Simulation summary

## Y2ZnO4 (R3m), -4.5% biaxial strain in the (11-20) plane
DFT (r2SCAN) results
calculated smallest direct gap: 2.868 eV

## YScAlN3 (P3m1)
DFT (PBE) results
mean electron effective mass: 0.29 m_e

## V2SeP (#187)
PET-OMat-S (machine-learned potential) results
bulk modulus: 136 GPa

## GaBAsSb (#160)
PET-OMAD-S (machine-learned potential) results
formation energy: 0.2 eV/atom

## Cs4PtPdC4 (#164)
PET-OMat-S (machine-learned potential) results
remark: without LO-TO splitting
highest zone-center phonon frequency: 1804 cm-1

## TiIrSi2 (#11), uniaxial [001] strain of +0.75%
DFT (PBE) results
density of states within about 0.2 eV of the Fermi level: 0.544 states/eV per atom

## Sb2SeTe2 (C2/m), +1.5% biaxial strain in the (001) plane
HSE03 results
calculated smallest direct gap: 0.236 eV
experiment: unstrained Sb2SeTe2 (alloy, R-3m): band gap 0.24 eV (300 K, infrared transmission)

## WMo3 (P2/m)
DFT (LDA) results
density of states within about 0.2 eV of the Fermi level: 0.591 states/eV per atom

## BaMn2V2O8 (R-3)
DFT (r2SCAN) results
net magnetic moment: 0.0 μB/atom

## CdSnSbBi (#160)
PET-OMAD-S (machine-learned potential) results
volume: 36 Å³/atom

## Li5NaCl6 (C2/m)
DFT (LDA) results
remark: doubtful
hole mass (harmonic mean over directions): 1.132 m_e

## BiRuFe2O6 (R3), +3.6% shear strain between [0001] and [1-100]
DFT (PBE) results
calculated band gap: 0.0 eV

## TiMoTe4 (#164), under biaxial strain of -1% in the (0001) plane
rev-vdW-DF2 results
volume: 26 Å³/atom

## GaAlP2 (#160), under biaxial strain of +3.6% in the (0001) plane
DFT (PBE) results
volume: 22 Å³/atom

## Mo6Co6B (#227)
DFT (PBE) results
formation energy: -0.1 eV/atom

## Rb2Cr2O7 (#15), uniaxial [010] strain of +1.5%
DFT (LDA) results
remark: doubtful
mean electron effective mass: 6.12 m_e

## Cu2CoAl (#156)
DFT (PBE) results
density of states within about 0.2 eV of the Fermi level: 0.707 states/eV per atom
mean Fermi velocity: 3.291 10⁵ m/s
spin polarisation near the Fermi level: -38.23 %

## Ti3Nb2CN4 (#160), uniaxially strained by +2% along [0001], zero transverse strain
PET-OMAD-S (machine-learned potential) results
energy relative to the unstrained cell: 5.061 meV/atom
uniaxial stress, positive in tension: 8.058 GPa

## ZrTi3O8 (#21), uniaxial [001] strain of -0.8%
DFT (PBE) results
longest distance from Ti to its first shell of neighbours: 2.085 Å
mean transverse strain: 0.338 %

## MoGeC2 (P63mc), at 6 GPa
DFT (PBE) results
volume: 12 Å³/atom

## V2MoRu (#225), at 1.5 GPa
WC results
remark: doubtful
mean Fermi velocity: 3.088 10⁵ m/s

## vacancy-ordered double perovskite Cs2SnCl6, ε_biax = +2.4% in the (001) plane, all other strains zero
r2SCANh results
calculated band gap: 4.0 eV
experiment: unstrained Cs2SnCl6 (cubic vacancy-ordered perovskite, Fm-3m): optical gap 4.4 eV (powder, optical absorption)

## ZrTiSi2 (#25), at 15 GPa
DFT (PBE) results
remark: doubtful
longest distance from Ti to its first shell of neighbours: 2.839 Å

## Ta4CoAl7 (#44)
DFT (PBE) results
density of states within about 0.4 eV of the Fermi level: 0.531 states/eV per atom
spin polarisation near the Fermi level: -0.30 %
largest spin moment on one atom: 0.540 μB